Simulation summary

Compound; Space group; System; Method; Remark; Result; experimental value
FePt2Li; P4/mmm, no. 123; -; MACE-MPA-0 (machine-learned potential); not the ground state; formation energy per atom -0.38 eV/atom; -
magnesium orthogermanate; P-3m1, no. 164; -; r²SCAN; without LO-TO splitting; ω_max(Γ) 802 cm^-1; Mg2GeO4 (Fd-3m): highest zone-centre phonon = 777 cm⁻¹ (powder, Raman)
Ba2ZrTiO6; P4/mmm; at 8 GPa; r²SCANh; -; calculated bandgap 3.67 eV; Ba2ZrTiO6 (alloy, Pm-3m) at ambient pressure: band gap = 3.3 eV (diffuse reflectance)
Ti3V3Al2C4; P3m1, no. 156; -; PET-OMAD-S (machine-learned potential); without LO-TO splitting; ω_max(Γ) 671 cm^-1; -
ordered Sn0.375Ge0.375Si0.25; P3m1, no. 156; -; GFN1-xTB (tight binding); -; "elastic stiffness coefficient c44 16.35 GPa; ν (Hill average) 0.409; empirical Vickers hardness estimate 1.561 GPa; longitudinal sound speed in the polycrystalline material 3.717 km/s; isotropic aggregate VS 1.457 km/s; θD from the mean sound velocity 164.2 K"; -
K2MnS2; Ibam, no. 72; uniaxial [100] strain of -0.8%; GGA-PBEsol; -; "longest S bond length in the first coordination shell 2.404 Å; mean strain normal to the load axis 0.281 %"; -
ordered HgSe0.8Te0.2; Imm2, no. 44; -; Stillinger-Weber (force field); without LO-TO splitting; ω_max(Γ) 214 cm^-1; -
germanium(II) selenide; F-43m, no. 216; -; rev-vdW-DF2; -; "N(E) within ~0.4 eV of EF 0.241 states/eV per atom; energy relative to the rock-salt phase 297.8 meV per atom"; -
Sb4NI; P3m1, no. 156; -; rev-vdW-DF2; -; N(E) within ~0.4 eV of EF 0.395 states/eV per atom; -
ordered TiPtGe0.6Si0.4; R3m, no. 160; (0001) biaxial strain, ε = +1.2%; GGA-PBEsol; -; "length of lattice vector a 4.211 Å; length of lattice vector c 50.55 Å; theoretical density 9.553 g cm⁻³; average nearest-neighbor distance 2.531 Å; minimum first-shell coordination distance d_min of Ti 2.500 Å; longest Ti bond length in the first coordination shell 2.586 Å"; -
Mg2AsI; R3m, no. 160; -; PET-OMat-S+D3(BJ) (machine-learned potential); -; "elastic stiffness coefficient c44 5.18 GPa; ν (Hill average) 0.336; longitudinal sound speed in the polycrystalline material 3.346 km/s; isotropic aggregate VS 1.663 km/s; θD from the mean sound velocity 177.8 K"; -
LiAsBr4; C2/m, no. 12; -; PBEsol+D3; -; formation energy per atom -1.17 eV/atom; -